DFT results

- Sn$_{2}$Ge$_{2}$SSe$_{3}$ [Cmmm]: r2SCAN E$_{form}$ -0.24 eV/atom
- Au, -2.4% uniaxial strain along [110]: r2SCAN electronic DOS in a window of about ±0.2 eV centered on the Fermi energy 0.269 states/eV per atom, mean Fermi speed 14.36 10⁵ m/s
- MnRePt$_{6}$Ni [Fmm2]: PBEsol (remark: doubtful) E$_{form}$ -0.17 eV/atom
- Ce$_{2}$O$_{2}$Cl$_{5}$ [Cmmm]: r²SCAN+SOC electronic DOS in a window of about ±0.2 eV centered on the Fermi energy 0.658 states/eV per atom
- La$_{2}$Ni$_{3}$Pd$_{4}$ [Fmmm], on the lattice of La2Pt3Pd4: r2SCAN calculated energy band gap 0.00 eV
- Sn4Si9C [Cm], -1.6% uniaxial strain along [001]: r2SCAN longest C bond length in the first coordination shell 2.176 angstrom, mean transverse strain ε$_{trans}$ 0.324 %
- RuCo2GeSi2 [Amm2], +2% uniaxial strain along [001]: PBEsol calculated energy band gap 0.00 eV
- ScN [P4$_{2}$/mnm]: mTASK orientationally averaged effective hole mass (harmonic average) 1.905 m₀
- Li$_{2}$TiBr$_{6}$ [P$\bar{3}$1m], on the lattice of Li2HfBr6: RS-DDH calculated minimum direct band gap 3.131 eV
- Ag$_{2}$NiSnS$_{4}$ [I$\bar{4}$]: mBEEF magnetization M 0.00 μ_B/atom
- C$_{4}$H$_{4}$S$_{2}$ [P2$_{1}$]: LDA cell volume per atom 12.1 Å3/atom
- Mn$_{3}$Co$_{2}$PtNi$_{2}$ [Fmm2], -1.2% biaxial strain in the (001) plane: PBEsol (remark: doubtful) cell volume per atom 11.3 Å3/atom
- LaSO [Cmce], -1.2% biaxial strain in the (010) plane: r2SCAN (remark: doubtful) orientationally averaged effective hole mass (harmonic average) 0.969 m₀
- Zn$_{2}$N [P4$_{2}$/mnm]: SCAN cell volume per atom 12.4 Å3/atom
- YTaBi$_{2}$O$_{8}$ [Imm2]: PBEsol (remark: doubtful: the cells may differ in a second way, such as a distortion that only some of them made, so their differences needn't come from the stated change) energy relative to the ordered Cmmm structure -11.20 meV atom⁻¹
- Co2PdNi2 [C2/m]: optPBE-vdW (remark: doubtful: it includes the strain energy of another functional's geometry) E$_{form}$ 0.06 eV/atom
- Cr2B [Fddd], +4.5% uniaxial strain along [100]: r2SCAN cell parameter a 4.378 angstrom, b-axis length 7.212 angstrom, unit-cell parameter c 14.40 angstrom, ρ 6.707 g/cm^3, mean nearest-neighbour distance 2.156 angstrom, shortest B–X distance (X in the first shell) 2.109 angstrom; vs observed: Cr2B (Fddd): a = 4.261, b = 7.402, c = 14.704 Å (powder, X-ray diffraction, on the paper's own axes); unstrained Cr2B (orthorhombic, Fddd): density 6.53 g/cm³ (calculated from the unit cell)
- Ga$_{2}$Mg$_{5}$Bi [I4/mmm]: r2SCAN electronic DOS in a window of about ±0.2 eV centered on the Fermi energy 0.372 states/eV per atom
- CO2 [Pbcn], at 1.5 GPa: vdW-DF2 calculated minimum direct band gap 6.287 eV
- V$_{2}$CrTe$_{6}$ [C2/m]: vdW-DF (remark: doubtful: it includes the strain energy of another functional's geometry) E$_{form}$ -0.27 eV/atom
- InBi$_{2}$ [P6/mmm]: PBEsol cell volume per atom 29.9 Å3/atom
- AlFeO$_{3}$ [R$\bar{3}$c]: r2SCAN ρ 4.273 g/cm^3, mean nearest-neighbour distance 1.792 angstrom, cell parameter a 5.067 angstrom, unit-cell parameter c 13.72 angstrom, average distance from the Al site to its 3 nearest neighbors 1.734 angstrom
- Cs2AgSbF6 [Fm-3m]: HSE06+BSE electron–hole binding energy of the lowest direct excitonic state 1.796 eV, first bright exciton energy E$_{X}$ 3.498 eV, optical absorption threshold at 10 per micron 3.309 eV, optical reflectance for 589 nm light 8.967 %, refractive index at 589 nm 1.855
- MgTiAg4 [Cmmm], +0.75% uniaxial strain along [100]: r2SCAN cell volume per atom 17.2 Å3/atom
- Sr2NbN3 [C2/c], +1% biaxial strain in the (001) plane: r2SCAN cell volume per atom 18.0 Å3/atom
- C$_{10}$H$_{6}$Cl$_{2}$AuI$_{4}$N$_{2}$ [P$\bar{1}$], -3% biaxial strain in the (001) plane, other dimensions held: r²SCAN+D3(BJ) electronic DOS in a window of about ±0.4 eV centered on the Fermi energy 0.113 states/eV per atom, E$_{strain}$ 3.535 meV atom⁻¹, mean in-plane stress (negative in compression) -1.153 GPa
- Ti$_{6}$ScInN$_{2}$ [P4/mmm]: LDA (remark: doubtful: the average over energy may be far from the value at the Fermi level itself, and can even change the other way) electronic DOS in a window of about ±0.2 eV centered on the Fermi energy 0.952 states/eV per atom
- Hf$_{4}$Fe$_{4}$Cu$_{2}$Rh$_{2}$AlIn$_{3}$ [Fmm2], +1% biaxial strain in the (001) plane, other dimensions held: HSE06 (remark: doubtful) maximum local spin moment 2.784 Bohr magnetons
- Ru$_{4}$Pt$_{3}$ [Imm2]: PBEsol cell parameter a 2.697 angstrom, b-axis length 3.827 angstrom, unit-cell parameter c 19.02 angstrom, ρ 16.74 g/cm^3, mean nearest-neighbour distance 2.641 angstrom
- BiMoN$_{2}$ [R$\bar{3}$m]: r2SCAN electronic DOS in a window of about ±0.2 eV centered on the Fermi energy 0.785 states/eV per atom, mean Fermi speed 3.818 10⁵ m/s
- Y3Ir2AgIn3 [P-62m]: HSE12s electronic DOS in a window of about ±0.2 eV centered on the Fermi energy 0.495 states/eV per atom
- rock-salt YN [Fm$\bar{3}$m], -1.5% biaxial strain in the (111) plane, other dimensions held: BEEF-vdW calculated energy band gap 0.23 eV; vs observed: unstrained YN (Fm-3m): band gap 1.5 eV